Simulation summary

Within r²SCAN, from the optical spectrum, hexagonal Zn3Cu2Ba in P6/mmm is found to have a Drude plasma frequency of 5.78 eV. monoclinic Sb3S4Cl in P21/m was studied in r²SCAN, where its high-frequency dielectric constant equals 9.44. trigonal PbI (lead monoiodide) in P-3m1 was studied in rev-vdW-DF2, where its magnetization M equals 0.0 μB per atom. Within r²SCAN, rhombohedral Nb4Ag2O11 in R3c is found to have a cell volume per atom of 12 A^3/atom. In experiments on Nb4Ag2O11 (Cc), the volume is 12.12 Å³/atom (diffraction). Within r²SCAN, of the electrons alone, HgNbVO6 in C2/m is found to have a birefringence of 0.064 and an optical refractive index of 2.198. Within r²SCAN+rVV10, K2CuSbCl6 in Fm-3m is found to have a hole effective mass in the heaviest direction of 0.42 mₑ, a splitting between the top two valence bands at the VBM of 0.71 eV, a minimum CB to CB+1 separation ΔE_min around the CBM of 1.99 eV, a smallest energy separation to the next band among states near the valence band maximum of 0.60 eV, a largest effective mass of either carrier type along any direction of 0.42 mₑ and a max(m*_DOS,e, m*_DOS,h) of 1.10 mₑ. Cs2NaInBr6 in Fm-3m was studied in the Bethe-Salpeter equation (on r²SCAN's bands), where its total oscillator strength of the first bright excitonic transition equals 1.31 per nm³, its singlet–triplet exchange splitting of the lowest exciton equals 135.6 meV, its first bright exciton's oscillator strength in its most strongly absorbed polarisation equals 1.3 per nm³, its lowest singlet exciton binding energy from the Bethe–Salpeter equation equals 0.659 eV and its energy of the first bright exciton relative to the lowest singlet equals 400 meV. Within PBEsol, with HSE06's band energies, 6H-lead iodide is found to have an acoustic phonon contribution to electron resistivity (to the nearest 5%) of 0.0 % and an electron mobility perpendicular to the c axis of 55 cm²/Vs.